DFT results

triclinic BaAg2GeSSe3 (P1) / LAK / directionally averaged hole effective mass (harmonic mean) 0.448 m_0
rhombohedral LuScP2 (R-3m) / OFR2 / E_f -1.65 eV per atom
hexagonal CrN2 (P-6m2) / vdW-DF3-opt1 / incompressibility 344 GPa; vs measured: CrN2 (P63/mmc): bulk modulus = 286 GPa (in situ high-pressure X-ray diffraction)
monoclinic C5H5ClIAs (P21/m) / PBEsol+D3(BJ) / volume per atom 14.9 Å³ per atom
triclinic C6H4ClN3 (P-1), at 0.5 GPa / B3PW91 / calculated Eg^dir 4.128 eV
CaV2O6 (C2/m), -1.5% uniaxial strain along [010], other dimensions held / hybrid DFT (HSE06) / calculated electronic band gap 4.49 eV
trigonal Sn3VS2Se6 (P3m1) / PBEsol+DMFT / long-time d-shell moment in the paramagnet (maximum over sites) 1.409 μB / highest instantaneous on-site magnetic moment of the d electrons 2.119 μB / quasi-particle mass in units of the bare band mass 2.431
hexagonal ScMnGe (P-62m) / AM05 / E_f -0.59 eV per atom
As2SSe2 (R-3m), -1.2% uniaxial strain along [11-20] / LAK / directionally averaged hole effective mass (harmonic mean) 0.720 m_0
TiFeSi2 (Fm-3m), on the lattice of MnFeSi2 / PBEsol+SOC / net magnetization 0.49 Bohr magnetons per atom
monoclinic V2W2Mo3 (C2/m) / SCAN+rVV10 / E_f -0.12 eV per atom
Sc3Hf2ZrRu3Ir3 (Imm2) / rev-vdW-DF2 / mean density of states in a window of roughly ±0.4 eV centred on EF 0.341 states/eV per atom
orthorhombic TaV2C2 (Cmc21) / DFT (r2SCAN) / density 9.551 g/cm3 / avg. NN distance rNN 2.050 angstrom / length of lattice vector a 3.015 angstrom / b-axis lattice constant 9.731 angstrom / cell length c 7.273 angstrom / mean Ta-site bond distance (CN = 4) 2.253 angstrom
monoclinic NaO2Br (C2/c) / MACE-MPA-0 (machine-learned potential) / volume per atom 16.8 Å³ per atom
tetragonal ordered TiIn0.5Al0.5 (P4/mmm) / DFT (PBEsol) (remark: without LO-TO splitting) / highest phonon wavenumber at q = 0 (without LO–TO splitting) 326 cm^-1
tetragonal Mn2B (I4/mcm), (001) in-plane biaxial strain of +1.5% / DFT (r2SCAN) / relative change in the (001) interplanar spacing -1.155 %